With r²SCAN, we obtain for In2GaAlSe6 (space group P-6m2) (remark: doubtful) an elastic tensor component C44 of 33.83 GPa, a Poisson's ratio (Voigt–Reuss–Hill average) of 0.340, a longitudinal sound speed in the polycrystalline material of 4.266 km/s, a shear sound speed (polycrystalline) of 2.101 km/s and a θD from elastic constants of 241.5 K. Calculations on Na4Mn4PAs3 (space group P4mm) with LDA yield a total magnetic moment per atom of 0.00 μB/atom. With PET-MAD-S 1.6 (machine-learned potential), we obtain for ordered Ga0.5Al0.5As (space group Pmn2_1) a bulk elastic modulus of 67 GPa. With GGA-PBEsol, we obtain for ordered Hf0.25Ti0.75O2 (space group Cmmm) (-0.5% isotropic strain within the (001) plane) a lowest optical-branch frequency at the BZ center (negative for an imaginary mode) of -70.62 cm^-1, a relative permittivity εr (electronic contribution, averaged over directions) of 7.046 and a n∞ (orientational average) of 2.654. With GFN1-xTB (tight binding), we obtain for WZ InP a V/N of 26.7 Å3/atom. Experimentally, InP (F-43m) has a volume of 25.41 Å³/atom (diffraction). Calculations on Zr2RuN3 (space group P-3m1) with PET-OMat-S (machine-learned potential) (remark: without LO-TO splitting) yield a highest phonon wavenumber at q = 0 (without LO–TO splitting) of 533 cm^-1. With GFN1-xTB (tight binding), we obtain for SnSi11 (space group C2) a shear sound speed (polycrystalline) of 4.070 km/s and a θD from elastic constants of 477.6 K. Calculations on Ba2TiOF6 (space group Cc) (+1.5% uniaxial strain along [010]) with GGA-PBEsol yield a distance from Ti to its farthest first-shell neighbor of 2.041 Å and an average lateral strain of -0.499 %. Calculations on NbAs2 (space group C2/m) with MACE-MPA-0 (machine-learned potential) yield a V/N of 18.1 Å3/atom. In experiments on it, the volume is 18.01 Å³/atom (295 K, diffraction). With GGA-PBE, we obtain for NaBiTi2O6 (space group R3) a V/N of 12.1 Å3/atom. Calculations on YSc (space group P-6m2) (+1.2% isotropic strain within the (0001) plane) with SCAN yield a V/N of 29.5 Å3/atom. With r²SCAN, we obtain for RuTeSe (space group Pmn2_1) a V/N of 20.8 Å3/atom. Calculations on ZrSi2N4 (space group P2_1/m) with PET-OMAD-S (machine-learned potential) yield a V/N of 12.4 Å3/atom. Calculations on WSSe (space group Cm) (-1.5% axial strain in the [010] direction) with GLLB-SC yield a harmonic mean of the directional hole effective masses of 0.800 m₀. With GGA-PBEsol, we obtain for AgInS2 (space group P6_3/mmc) a crystallographic density Dx of 6.120 g/cc, a mean nearest-neighbour (NN) spacing of 2.662 Å, a length of lattice vector a of 3.710 Å, a unit-cell edge length c of 13.06 Å and an average distance from the Ag site to its 6 nearest neighbors of 2.760 Å. Measurements on AgInS2 (chalcopyrite, I-42d) find a density of 5 g/cm³ (X-ray). Calculations on zinc-blende Si0.5Ge0.5 (space group F-43m) (-1.2% isotropic strain within the (110) plane) with GGA-PBE yield a lowest optical-branch frequency at the BZ center (negative for an imaginary mode) of 405.6 cm^-1. With rev-vdW-DF2, we obtain for Cd2Bi2Te5 (space group P-3m1) (+1.5% axial strain in the [1-100] direction) (remark: doubtful) a density of states N(E) averaged over approximately EF ± 0.2 eV of 0.097 states/eV per atom. With vdW-DF-C09, we obtain for AgGaO2 (space group P4/mmm) a density of states N(E) averaged over approximately EF ± 0.2 eV of 0.261 states/eV per atom and a mean Fermi velocity ⟨vF⟩ of 2.127 10⁵ m/s. With rigid-ion Morse (force field), we obtain for rhombohedral BaTiO3 (remark: doubtful) an arithmetic mean of the Voigt and Reuss shear moduli of 87.75 GPa, an aggregate Young's modulus Y (VRH) of 223.2 GPa, an elastic tensor component C11 of 227.4 GPa, an elastic tensor component C12 of 130.5 GPa, an elastic tensor component C44 of 130.5 GPa and a Poisson's ratio (Voigt–Reuss–Hill average) of 0.272. Measurements on BaTiO3 (P4mm) find a Young's modulus of 110 GPa (298 K, poled ceramic). Measurements on BaTiO3 (tetragonal, P4mm) find a shear modulus of 67 GPa (293 K, polycrystal average from single-crystal data) and a Poisson's ratio of 0.332 (293 K, polycrystal average from single-crystal data). Calculations on HfZrSnSiO8 (space group Pmmm) (+6.75% shear strain between [010] and [100]) with GGA-PBEsol yield a calculated band gap Eg of 1.60 eV. With r²SCAN, we obtain for YSiGeNbO8 (space group I-4m2) a V/N of 11.5 Å3/atom. Calculations on GeSi5 (space group Imm2) (external pressure of 8 GPa) with HSE06@PBE yield a calculated smallest valence-to-conduction band gap at the same k-point of 1.525 eV. With GGA-PBE, we obtain for ordered In0.25Ga0.75P (space group P3m1) an arithmetic mean of the Voigt and Reuss shear moduli of 43.37 GPa, an aggregate Young's modulus Y (VRH) of 108.0 GPa, an elastic tensor component C11 of 131.6 GPa, an elastic tensor component C12 of 43.70 GPa and an elastic tensor component C13 of 30.91 GPa. Calculations on cubic PbTiO3 (space group Pm-3m) with GGA-PBEsol (remark: doubtful) yield an electron effective mass of 0.64 m₀. Calculations on K2Zn6O7 (space group P4_2/mnm) (under biaxial strain of -2.4% in the (001) plane, other dimensions fixed) with r²SCAN yield a calculated smallest valence-to-conduction band gap at the same k-point of 1.452 eV. With GGA-PBE, we obtain for RuNiAl2 (space group P4/mmm) (-1.5% biaxial strain in the (001) plane) a density of states N(E) averaged over approximately EF ± 0.2 eV of 0.354 states/eV per atom, a mean Fermi velocity ⟨vF⟩ of 5.320 10⁵ m/s, a strain energy of 5.816 meV atom⁻¹ and an average in-plane stress (σxx + σyy)/2 (tensile > 0) of -4.970 GPa. Calculations on FeO (space group I-4m2) with PBEsol+U yield a total magnetic moment per atom of 0.00 μB/atom. With PBE+D3(BJ), we obtain for K5AuCO (space group R3m) a V/N of 32.5 Å3/atom. Calculations on InAgO (space group P-42m) with GGA-PBE (remark: doubtful: it includes the strain energy of another functional's geometry) yield a formation enthalpy of -0.21 eV per atom. With LDA, we obtain for LiBiO2 (space group P4mm) (remark: doubtful: the cell is unstable against strain in DFT) an elastic tensor component C11 of 136.0 GPa, an elastic tensor component C12 of 147.4 GPa, an elastic tensor component C13 of 14.43 GPa, an elastic tensor component C33 of 80.52 GPa and an elastic tensor component C44 of 10.16 GPa. Calculations on CaHfCd6 (space group P4/mmm) (-1.6% axial strain in the [100] direction) with GGA-PBEsol yield a unit-cell edge length c of 4.542 Å, a crystallographic density Dx of 8.613 g/cc, a mean nearest-neighbour (NN) spacing of 2.996 Å, a shortest Ca–neighbor distance in the first coordination shell of 3.051 Å, a distance from Ca to its farthest first-shell neighbor of 3.207 Å and an average lateral strain of 0.389 %. With r²SCAN, we obtain for Ca3ScNiO6 (space group R-3c) a largest on-site spin moment of 0.970 Bohr magnetons.